First-principles data

Sc2ZnHfO6 (R3, rhombohedral) was studied in MACE-MPA-0+D3(BJ) (machine-learned potential) (remark: without LO-TO splitting), where its ω_max(Γ) equals 662 cm⁻¹.
LiBrF2 (R-3m, rhombohedral) was studied in PET-MAD-S 1.6 (machine-learned potential) (remark: without LO-TO splitting), where its ω_max(Γ) equals 470 cm⁻¹.
Within DFT-HSE06, Ir4P4Te3S (R3, rhombohedral) (ε_biax = +3% in the (0001) plane, all other strains zero) (remark: without LO-TO splitting) is found to have an ω_max(Γ) of 390 cm⁻¹.
AsNS2F6 (C2/m, monoclinic) (at 1.5 gigapascals) was studied in r2SCAN+D3(BJ) (remark: without LO-TO splitting), where its ω_max(Γ) equals 1560 cm⁻¹.
Within PET-OMat-S (machine-learned potential), D022 zirconium trialuminide (remark: without LO-TO splitting) is found to have an ω_max(Γ) of 329 cm⁻¹.
KMgRhCl6 (P312, trigonal) was studied in BEEF-vdW (remark: without LO-TO splitting), where its ω_max(Γ) equals 312 cm⁻¹.
MoPt2 (Immm, orthorhombic) (-3% strain applied along the [010] axis) was studied in DFT-HSE06 (remark: without LO-TO splitting), where its ω_max(Γ) equals 193 cm⁻¹.
Within DFT-PBEsol, VCrB2 (Amm2, orthorhombic) (remark: without LO-TO splitting) is found to have an ω_max(Γ) of 818 cm⁻¹.
Within DFT-r2SCAN, iron monoaluminide (Pm-3m, cubic) (remark: without LO-TO splitting) is found to have an ω_max(Γ) of 365 cm⁻¹.
MnP-type palladium monosilicide (Pnma, orthorhombic) (under biaxial strain of -3.6% in the (100) plane) was studied in DFT-HSE06 (remark: without LO-TO splitting), where its ω_max(Γ) equals 406 cm⁻¹.
KPbSb (P63mc, hexagonal) was studied in DFT (LDA) (remark: without LO-TO splitting), where its ω_max(Γ) equals 158 cm⁻¹.
Within PET-OMat-S (machine-learned potential), antiperovskite Sc3InN (Pm-3m, cubic) (-3.6% strain applied along the [110] axis) (remark: without LO-TO splitting) is found to have an ω_max(Γ) of 507 cm⁻¹.
aluminum antimonide (P42/mnm, tetragonal) was studied in DFT (LDA) (remark: without LO-TO splitting), where its ω_max(Γ) equals 334 cm⁻¹. In the lab, AlSb (F-43m) shows a highest zone-centre phonon of 319 cm⁻¹ (infrared reststrahlen reflectivity).
Within DFT-r2SCAN, WPt2 (Immm) (+3% biaxial strain in the (001) plane) (remark: without LO-TO splitting) is found to have an ω_max(Γ) of 189 cm⁻¹.
InCu2Sn4 (R-3m, rhombohedral) was studied in DFT-PBEsol (remark: without LO-TO splitting), where its ω_max(Γ) equals 153 cm⁻¹.
Mo2CoB2 (Immm, orthorhombic) (under biaxial strain of -0.5% in the (001) plane) was studied in PET-OMAD-S (machine-learned potential) (remark: without LO-TO splitting), where its ω_max(Γ) equals 647 cm⁻¹.
Within DFT-r2SCAN, Ca2Cu2AsSb (P-6m2, hexagonal) (under biaxial strain of -1.2% in the (10-10) plane) (remark: without LO-TO splitting) is found to have an ω_max(Γ) of 243 cm⁻¹.
Within PET-OMat-S (machine-learned potential), kesterite Cu2ZnGeTe4 (under biaxial strain of -0.5% in the (110) plane) (remark: without LO-TO splitting) is found to have an ω_max(Γ) of 205 cm⁻¹.
Mg3Nb2O8 (C2/m, monoclinic) was studied in DFT-HSE06 (remark: without LO-TO splitting), where its ω_max(Γ) equals 874 cm⁻¹.
Within MACE-MPA-0 (machine-learned potential), In2TeMoO8 (Cmmm, orthorhombic) (remark: without LO-TO splitting) is found to have an ω_max(Γ) of 702 cm⁻¹.
Within r2SCAN+D3(BJ)-ATM, lithium oxide (P42/mnm, tetragonal) (under biaxial strain of -2.4% in the (110) plane) (remark: without LO-TO splitting) is found to have an ω_max(Γ) of 769 cm⁻¹. Measurements on unstrained Li2O (antifluorite, Fm-3m) find a highest zone-centre phonon of 520 cm⁻¹ (powder, Raman spectroscopy).
Within HISS+SOC, SrPbSb2O4Cl2 (Amm2) (remark: without LO-TO splitting) is found to have an ω_max(Γ) of 633 cm⁻¹.
Si2Sb2TeSe5 (P1) (at 2 GPa) was studied in r2SCAN+D3(BJ) (remark: without LO-TO splitting), where its ω_max(Γ) equals 542 cm⁻¹.
Sr2BiCl2 (I4/mmm, tetragonal) was studied in DFT-PBEsol (remark: without LO-TO splitting), where its ω_max(Γ) equals 252 cm⁻¹.